Calculated properties

rigid-ion Morse (force field) gives rutile SnO2 (under biaxial strain of -3% in the (100) plane) an average volume per atom of 12 Å³ per atom. In experiments on unstrained SnO2 (P42/mnm), the volume is 11.92 Å³/atom (diffraction). r2SCAN+rVV10 gives monoclinic C5FeO5 (C2/c) (P = 1 GPa) (remark: doubtful) a directionally averaged hole effective mass (harmonic mean) of 5.486 m₀. HLE17 gives spinel In2CdO4 (P = 4 GPa) an electron effective mass m* of 0.25 m₀. DFT (LDA) gives tetragonal AlNa3F6 (I4/mmm) (remark: doubtful) a directionally averaged hole effective mass (harmonic mean) of 4.787 m₀. SG4 gives monoclinic SrH4O2Br2 (C2/m) an electron effective mass m* of 0.45 m₀. SevenNet-0 (machine-learned potential) gives Mn14FeAl (Amm2) a bulk modulus of 229 GPa. DFT-PBEsol predicts that monoclinic Sn2S2SeTe (P21/m) has a DOS within ~0.4 eV of E_F of 0.190 states/eV per atom. DFT-r2SCAN predicts that monoclinic InHgAgTe3 (Cm) (Cm configuration, 57% heteroatomic pairs) has a formation enthalpy of -0.3 eV/atom.